First-principles data

formula  space group  case  functional  remark  result  observed
ordered SrSe0.5Te0.5  R-3m  -  r2SCAN meta-GGA  -  ρ 4.631 g/cm3; average nearest-neighbour interatomic distance 3.215 Å; lattice parameter along the a axis 4.586 Å; c-axis lattice parameter 22.55 Å; shortest distance between strontium and a neighbouring atom 3.182 Å  -
Y6Cr2InN3  C2/m  -  DFT (PBEsol)  not the ground state  ρ 5.578 g/cm3; average nearest-neighbour interatomic distance 2.594 Å; lattice parameter along the a axis 5.930 Å; cell length b 10.26 Å; c-axis lattice parameter 8.018 Å; angle β between the conventional lattice vectors a and c 104.2 °  -
NbVB4  Pmmm  1:1 superlattice  r2SCAN meta-GGA  -  ρ 6.048 g/cm3; average nearest-neighbour interatomic distance 1.943 Å; lattice parameter along the a axis 3.053 Å; cell length b 3.189 Å; c-axis lattice parameter 5.275 Å; mean nearest-neighbour (NN) distance of niobium for a coordination number of 12 2.392 Å  -
Zr2VN3  Amm2  -  DFT (PBEsol)  -  ρ 7.019 g/cm3; average nearest-neighbour interatomic distance 2.192 Å; lattice parameter along the a axis 2.821 Å; cell length b 2.992 Å; c-axis lattice parameter 15.44 Å; average of the 6 shortest interatomic distances from the Zr site 2.260 Å  -
Zr3CoNi2Ga3  P-62m  -  r2SCAN meta-GGA  -  ρ 7.847 g/cm3; average nearest-neighbour interatomic distance 2.572 Å; lattice parameter along the a axis 6.835 Å; c-axis lattice parameter 3.447 Å; average of the 12 shortest interatomic distances from the Ga site 2.821 Å  -
Sr5BaO6  C2/m  -  r2SCAN meta-GGA  -  ρ 5.204 g/cm3; average nearest-neighbour interatomic distance 2.553 Å; lattice parameter along the a axis 6.405 Å; cell length b 11.09 Å; c-axis lattice parameter 6.397 Å; angle β between the conventional lattice vectors a and c 109.5 °  -
MoGe2  Fddd  -  r2SCAN meta-GGA  -  ρ 8.723 g/cm3; average nearest-neighbour interatomic distance 2.573 Å; lattice parameter along the a axis 4.785 Å; cell length b 8.685 Å; c-axis lattice parameter 8.839 Å; average of the 10 shortest interatomic distances from the Mo site 2.753 Å  MoGe2 (β, MoSi2 type, I4/mmm): density = 8.91 g/cm³ (X-ray)
WNbGe2Si2  Cm  -  r2SCAN meta-GGA  -  ρ 8.934 g/cm3; average nearest-neighbour interatomic distance 2.653 Å; lattice parameter along the a axis 8.785 Å; cell length b 3.299 Å; c-axis lattice parameter 6.613 Å; angle β between the conventional lattice vectors a and c 111.9 °  -
Ti2NbSn  P4/mmm  -  r2SCAN meta-GGA  -  ρ 7.019 g/cm3; average nearest-neighbour interatomic distance 2.850 Å; lattice parameter along the a axis 3.432 Å; c-axis lattice parameter 6.174 Å; average of the 14 shortest interatomic distances from the Sn site 3.096 Å  -
Ba3BN3  P4/mmm  -  r2SCAN meta-GGA  -  ρ 5.225 g/cm3; average nearest-neighbour interatomic distance 2.075 Å; lattice parameter along the a axis 4.127 Å; c-axis lattice parameter 8.673 Å; d_avg (Ba site to first-shell neighbours) 2.834 Å  -
Zn2Sn3O8  C2/m  -  r2SCAN meta-GGA  -  ρ 6.355 g/cm3; average nearest-neighbour interatomic distance 2.026 Å; lattice parameter along the a axis 9.861 Å; cell length b 6.132 Å; c-axis lattice parameter 5.394 Å; angle β between the conventional lattice vectors a and c 99.88 °  -
TaTiMoS6  P3m1  -  r2SCAN+D3(BJ)  -  ρ 5.104 g/cm3; average nearest-neighbour interatomic distance 2.431 Å; lattice parameter along the a axis 3.272 Å; c-axis lattice parameter 18.14 Å; average of the 6 shortest interatomic distances from the Ta site 2.454 Å  -
ZrAgCu  P-6m2  -  r2SCAN meta-GGA  -  ρ 8.603 g/cm3; average nearest-neighbour interatomic distance 2.694 Å; lattice parameter along the a axis 4.533 Å; c-axis lattice parameter 2.848 Å; average of the 11 shortest interatomic distances from the Ag site 2.857 Å  -
ordered MgTe0.75Se0.25  P-43m  -  r2SCAN meta-GGA  -  ρ 3.663 g/cm3; average nearest-neighbour interatomic distance 2.679 Å; lattice parameter along the a axis 6.328 Å; mean nearest-neighbour (NN) distance of tellurium for a coordination number of 4 2.784 Å; mean nearest-neighbour (NN) distance of selenium for a coordination number of 4 2.617 Å  -
Ti2MoGa2  C2/m  -  r2SCAN meta-GGA  -  ρ 7.046 g/cm3; average nearest-neighbour interatomic distance 2.608 Å; lattice parameter along the a axis 12.89 Å; cell length b 4.338 Å; c-axis lattice parameter 2.853 Å; angle β between the conventional lattice vectors a and c 101.9 °  -
PtAu  R-3m  -  DFT (PBEsol)  -  ρ 20.45 g/cm3; average nearest-neighbour interatomic distance 2.808 Å; lattice parameter along the a axis 2.808 Å; c-axis lattice parameter 13.99 Å; average of the 12 shortest interatomic distances from the Au site 2.824 Å  -
Cs2Ga2Br3Cl3  P1  -  DFT (PBEsol)  -  ρ 3.420 g/cm3; average nearest-neighbour interatomic distance 2.546 Å; lattice parameter along the a axis 6.386 Å; cell length b 7.265 Å; c-axis lattice parameter 8.476 Å; mean nearest-neighbor distance dNN(Br) 2.391 Å  -
CaLaTi4Ir6  I4/mmm  -  r2SCAN meta-GGA  -  ρ 12.51 g/cm3; average nearest-neighbour interatomic distance 2.684 Å; lattice parameter along the a axis 4.336 Å; c-axis lattice parameter 21.52 Å; mean nearest-neighbour (NN) distance of calcium for a coordination number of 12 3.135 Å; mean nearest-neighbour (NN) distance of lanthanum for a coordination number of 12 3.135 Å  -
ZnInGaSeS2Te  P1  -  r2SCAN meta-GGA  -  ρ 4.731 g/cm3; average nearest-neighbour interatomic distance 2.396 Å; lattice parameter along the a axis 5.780 Å; cell length b 5.784 Å; c-axis lattice parameter 6.680 Å; mean nearest-neighbour (NN) distance of selenium for a coordination number of 3 2.499 Å  -
ZrNi2Si2  I4/mmm  -  r2SCAN meta-GGA  -  ρ 6.484 g/cm3; average nearest-neighbour interatomic distance 2.381 Å; lattice parameter along the a axis 3.751 Å; c-axis lattice parameter 9.639 Å; average of the 16 shortest interatomic distances from the Zr site 2.975 Å  a = 3.75, c = 9.68 Å (diffraction)
NaAu3ZrSe4  P-43m  -  r2SCAN meta-GGA  -  ρ 7.007 g/cm3; average nearest-neighbour interatomic distance 2.626 Å; lattice parameter along the a axis 6.231 Å; average of the 4 shortest interatomic distances from the Au site 2.657 Å  -
Sc2WB6  P6/mmm  -  r2SCAN meta-GGA  -  ρ 6.737 g/cm3; average nearest-neighbour interatomic distance 1.991 Å; lattice parameter along the a axis 5.340 Å; c-axis lattice parameter 3.379 Å; average of the 12 shortest interatomic distances from the W site 2.439 Å  -
ScNbMn2  P4/mmm  -  r2SCAN meta-GGA  -  ρ 5.828 g/cm3; average nearest-neighbour interatomic distance 2.772 Å; lattice parameter along the a axis 3.262 Å; c-axis lattice parameter 6.634 Å; average of the 8 shortest interatomic distances from the Sc site 3.003 Å  -
PbCd5Te3S3  P1  -  DFT (PBEsol)  -  ρ 5.730 g/cm3; average nearest-neighbour interatomic distance 2.617 Å; lattice parameter along the a axis 7.545 Å; cell length b 7.827 Å; c-axis lattice parameter 8.197 Å; mean nearest-neighbour (NN) distance of sulfur for a coordination number of 4 2.584 Å  -
WMnMoAl  F-43m  -  r2SCAN meta-GGA  -  ρ 10.07 g/cm3; average nearest-neighbour interatomic distance 2.686 Å; lattice parameter along the a axis 6.203 Å; average of the 8 shortest interatomic distances from the Mo site 2.686 Å  -
K3Y2LuTe6  C2/m  -  r2SCAN meta-GGA  -  ρ 4.846 g/cm3; average nearest-neighbour interatomic distance 3.177 Å; lattice parameter along the a axis 7.737 Å; cell length b 13.40 Å; c-axis lattice parameter 8.566 Å; angle β between the conventional lattice vectors a and c 107.5 °  -
ZrW3Se7Te  P3m1  -  r2SCAN+D3(BJ)  -  ρ 8.259 g/cm3; average nearest-neighbour interatomic distance 2.587 Å; lattice parameter along the a axis 3.420 Å; c-axis lattice parameter 26.26 Å; average of the 6 shortest interatomic distances from the Zr site 2.640 Å  -
RhCuAl2  P4/mmm  -  DFT (PBEsol)  -  ρ 7.008 g/cm3; average nearest-neighbour interatomic distance 2.569 Å; lattice parameter along the a axis 4.188 Å; c-axis lattice parameter 2.977 Å; average of the 8 shortest interatomic distances from the Cu site 2.569 Å  -
CoSnCl2F4  P-1  -  DFT (PBEsol)  -  ρ 3.829 g/cm3; average nearest-neighbour interatomic distance 2.101 Å; mean nearest-neighbour (NN) distance of fluorine for a coordination number of 2 2.021 Å; mean nearest-neighbour (NN) distance of chlorine for a coordination number of 2 2.374 Å  -
Ti2InN  R3m  -  r2SCAN meta-GGA  -  ρ 6.513 g/cm3; average nearest-neighbour interatomic distance 2.313 Å; lattice parameter along the a axis 3.059 Å; c-axis lattice parameter 21.20 Å; average of the 3 shortest interatomic distances from the Ti site 2.094 Å  Ti2InN (hexagonal, P63/mmc): density = 6.54 g/cm³ (X-ray density)
Ga3As2Sb  P6_3mc  -  r2SCAN meta-GGA  -  ρ 5.373 g/cm3; average nearest-neighbour interatomic distance 2.490 Å; lattice parameter along the a axis 4.106 Å; c-axis lattice parameter 20.35 Å; average of the 4 shortest interatomic distances from the Ga site 2.526 Å  -
SrTi2Ir3  P4/mmm  -  r2SCAN meta-GGA  -  ρ 12.15 g/cm3; average nearest-neighbour interatomic distance 2.685 Å; lattice parameter along the a axis 3.091 Å; c-axis lattice parameter 10.87 Å; average of the 12 shortest interatomic distances from the Sr site 3.206 Å  -